Computed values

## NbW2Ge2 (P4/mbm), cell parameters taken from Hf2NbGe2
PBEsol results
density of states within about 0.2 eV of the Fermi energy: 0.872 states/eV per atom

## Ni2Mn (Cm)
PBEsol results
net spin moment: 0.00 μ_B/atom

## WP2 (C2/m), +3.38% shear strain between [010] and [100]
r2SCAN results
average nearest-neighbor distance: 2.374 angstrom
shortest P–neighbor distance in the first coordination shell: 2.184 angstrom
longest P–neighbour distance in the first coordination sphere: 2.785 angstrom

## ordered CdAl0.5In1.5S4 (R-3m)
MACE-MPA-0+D3(BJ) (machine-learned potential) results
remark: without LO-TO splitting
highest optical phonon frequency at Γ: 360 cm^-1

## Zn3Rh2Y (P6/mmm)
PET-OMAD-S (machine-learned potential) results
V/N: 16.1 Å^3/atom

## PtSbSe (P213)
MS-PBEl results
density of states within about 0.4 eV of the Fermi energy: 0.424 states/eV per atom

## ZnRh2Hf2 (Immm)
PBEsol results
remark: doubtful: two programs disagree under PBEsol
reflectance R at λ = 589 nm: 47.40 %
index of refraction at 589 nm: 2.732
extinction coefficient κ (λ = 589 nm): 2.617

## AlAu2Y (Fm-3m)
TM results
V/N: 19.2 Å^3/atom

## FePt (R-3m)
SevenNet-l3i5 (machine-learned potential) results
V/N: 14.3 Å^3/atom
measured: FePt (P4/mmm): volume 13.70 Å³/atom (diffraction)

## SnIn2Fe6Sb (P-6m2)
SevenNet-0 (machine-learned potential) results
heat of formation: 0.11 eV/atom

## GaHf4Se8 (F-43m)
MS1 results
density of states within about 0.4 eV of the Fermi energy: 0.425 states/eV per atom

## Ag2CO3 (P21/m), +2% strain applied along the [001] axis
r2SCAN results
electron effective mass: 0.73 m_e

## In2AlCu3Co6 (C2/m)
PET-OMat-S (machine-learned potential) results
shear modulus (VRH average): 54.01 GPa
Hill Young's modulus EH: 143.2 GPa
polycrystalline Poisson's ratio ν (Hill average): 0.325
polycrystalline P-wave velocity: 4.926 km/s
aggregate shear-wave velocity VS: 2.507 km/s
Debye temperature derived from elastic moduli: 356.7 K

## FeP3O7 (C2221)
LDA+U results
remark: not the ground state; doubtful
density of states within about 0.4 eV of the Fermi energy: 0.242 states/eV per atom

## MnCr3Se8 (R-3m), -4.5% (0001) biaxial strain
HSE06 results
maximum atom-resolved spin moment: 3.514 Bohr magnetons

## rock-salt YN, +0.8% (110) biaxial strain
HSE06 results
calculated direct gap Eg,dir: 1.544 eV
E(ε) − E(0): 2.151 meV per atom
avg. in-plane stress (+ = tension): 3.080 GPa
measured: unstrained YN (Fm-3m): smallest direct gap 1.45 eV (powder, optical absorption edge)

## Co2B (I4/mcm), +1.2% biaxial strain in the (001) plane
r2SCAN results
net spin moment: 0.90 μ_B/atom
measured: unstrained Co2B (Al2Cu type, I4/mcm): saturation moment per atom 0.507 μB (bulk magnetic measurements)

## SbAl4BAs6 (P3m1)
OFR2 results
density of states within about 0.4 eV of the Fermi energy: 0.346 states/eV per atom

## K2HfBr5I (I4mm), on the lattice of Tl2HfBr5I
HSE06 results
calculated electronic band gap: 3.69 eV

## Sc3LaAs4Se4 (Pm), +2.25% (010) biaxial strain, out-of-plane dimension fixed
GW (G₀W₀@r2SCAN) results
calculated electronic band gap: 0.48 eV

## CdPb5S3Te3 (P3m1)
r2SCAN+rVV10 results
strong-absorption onset (α = 10 μm⁻¹): 1.482 eV
reflectance R at λ = 589 nm: 52.91 %
index of refraction at 589 nm: 5.624
extinction coefficient κ (λ = 589 nm): 1.975
index of refraction at 193 nm: 1.200
extinction coefficient κ (λ = 193 nm): 1.614

## CoMo2Ge (F-43m)
PBEsol results
net spin moment: 0.21 μ_B/atom

## CuMnPO5 (P-1)
PBEsol results
V/N: 11.0 Å^3/atom

## Ga7N2P5 (I-4m2)
r2SCAN results
strong-absorption onset (α = 10 μm⁻¹): 2.354 eV
reflectance R at λ = 589 nm: 29.78 %
index of refraction at 589 nm: 3.373
extinction coefficient κ (λ = 589 nm): 0.302
index of refraction at 193 nm: 1.810
extinction coefficient κ (λ = 193 nm): 2.894